DFT results

When a silicon substitutional on platinum in fluorite-type platinum dialuminide in Fm-3m, #225 (1 in 8) is calculated with LAK, the density of electronic states g(E) within roughly 0.4 eV on either side of the Fermi level is 0.314 states/eV per atom.
We ran MS0 on a sheet of MgSn4ZnO6 in Cm (1 layer) (remark: doubtful: it includes the strain energy of another functional's geometry) and found that its E_form is -1.44 eV per atom.
We ran vdW-DF on a neutral Zr-on-W antisite in ZrV4W in F-43m (24-atom cell) and found that its density of electronic states g(E) within roughly 0.4 eV on either side of the Fermi level is 1.339 states/eV per atom.
When a (100)-oriented Pb4GeSe5 surface in I4, #79 (9.5 Å film) is calculated with HSEsol, the theoretical lowest direct bandgap is 1.582 eV. Experiment gives bulk Pb4GeSe5 (alloy, Fm-3m) a band gap of 0.35 eV (300 K).
When an antimony substitutional on selenium (site 1 of 3) in HgCdSeTe in P3m1, #156 (1 in 9) is calculated with r2SCAN+rVV10, the theoretical HOMO-LUMO energy gap ΔEHL is 0.000 eV.
When a (10-10)-oriented Sn2IrLa6 surface in P-62m, #189 (7.3 Å film) is calculated with r²SCAN, the nearest-neighbor distance averaged over all atoms is 3.062 Å, the height difference between the highest and lowest nuclei in the film is 6.117 Å and the closest atom–atom distance is 2.943 Å.
We ran r²SCAN on a (110)-oriented Mo3Nb surface in Fm-3m, #225 (8.9 Å film) and found that its work function is 4.53 eV.
We ran HSE on a magnesium substitutional on zinc (site 1 of 3) in Zn2Ni3Ti in P-3m1, #164 (1 in 12) and found that its density of electronic states g(E) within roughly 0.4 eV on either side of the Fermi level is 0.506 states/eV per atom.
When a (110)-oriented SnFeMnTa surface in F-43m, #216 (6.4 Å film) is calculated with PBEsol+SOC (remark: doubtful), the work function is 4.53 eV.
We ran r2SCAN+SOC on a neutral interstitial boron atom in SnZn6Ag6 in C2/m, #12 (26-atom cell, from the pure elements) (remark: doubtful: it includes the strain energy of another functional's geometry) and found that its formation energy E_f is 2.01 eV.
We ran r²SCAN on a tin substitutional on tellurium in TlSe-type In0.5Ga0.5Te (1 in 16) and found that its a is 8.417 Å, its cell parameter along the c axis is 6.850 Å, its mean dopant–neighbour distance over the 2 closest atoms is 2.726 Å and its volume change per atom is -2.063 %.
We ran SevenNet-l3i5 (machine-learned potential) on Mg3CaO8 in R-3, #148 and found that its B0 is 104 GPa.
When a mercury substitutional on aluminum in AlGa3N2P2 in Amm2, #38 (1 in 4) is calculated with GGA-PBEsol (remark: doubtful), the net spin magnetisation per cell is 0.179 Bohr magnetons and the largest on-site spin moment is 0.024 Bohr magnetons.
We ran r²SCAN on a (101)-oriented Cu2BeI4 surface in I-42m, #121 (10.5 Å film) and found that its surface energy per unit area is 0.12 J m⁻².
When a (100)-oriented ZnBa4O surface in Cmcm, #63 (10.2 Å film) is calculated with N12, the density of electronic states g(E) within roughly 0.2 eV on either side of the Fermi level is 0.888 states/eV per atom.
When Mo3TaSe7Te in P3m1, #156 is calculated with r²SCAN, the density of electronic states g(E) within roughly 0.4 eV on either side of the Fermi level is 0.232 states/eV per atom.
When a (100)-oriented NiW2P3 surface in C2/m, #12 (18.2 Å film) is calculated with r²SCAN, the work function is 4.60 eV.
We ran rVV10 on ordered HfS1.5Te0.5 in Pm, #6 and found that its B0 is 32 GPa.
We ran SCAN+rVV10 on an iron substitutional on copper in CuNiMg2 in Fm-3m, #225 (1 in 8) and found that its density of electronic states g(E) within roughly 0.4 eV on either side of the Fermi level is 0.468 states/eV per atom, its spin polarisation near the Fermi level is -9.32 %, its net spin magnetisation per cell is 3.421 Bohr magnetons and its largest on-site spin moment is 3.013 Bohr magnetons.
We ran r²SCAN on a sodium substitutional on tantalum in trirutile zinc tantalate (1 in 8) and found that its a is 4.757 Å, its cell parameter along the c axis is 9.315 Å, its mean dopant–neighbour distance over the 6 closest atoms is 2.296 Å and its volume change per atom is 2.095 %.
We ran EAM (force field) on Ta3W5 in R32 and found that its Hill-averaged shear modulus GH is 96.23 GPa, its VRH Young's modulus is 252.5 GPa, its max. Γ phonon freq. (computed cell) is 249.2 cm-1, its mixing enthalpy (reference states: W and Ta, both in space group Pm-3n) is -34.74 meV/atom, its polycrystalline Poisson's ratio ν (Hill average) is 0.312 and its aggregate compressional wave velocity VP is 4.483 km s⁻¹.
When a phosphorus substitutional on carbon in SnV4C2Se in P-6m2, #187 (1 in 8) is calculated with GGA-PBEsol, the density of electronic states g(E) within roughly 0.4 eV on either side of the Fermi level is 0.736 states/eV per atom.
When HgO in C2/c is calculated with HISS+SOC, the theoretical largest eigenvalue gap in the neighborhood of the Fermi level is 3.239 eV and the theoretical HOMO-LUMO energy gap ΔEHL is 3.239 eV. Experiment gives HgO (Pnma) a band gap of 2.21 eV (300 K).
When Hg3Pb3SeTe2S3 in Cm, #8 is calculated with r²SCAN, the E_form is -0.28 eV per atom.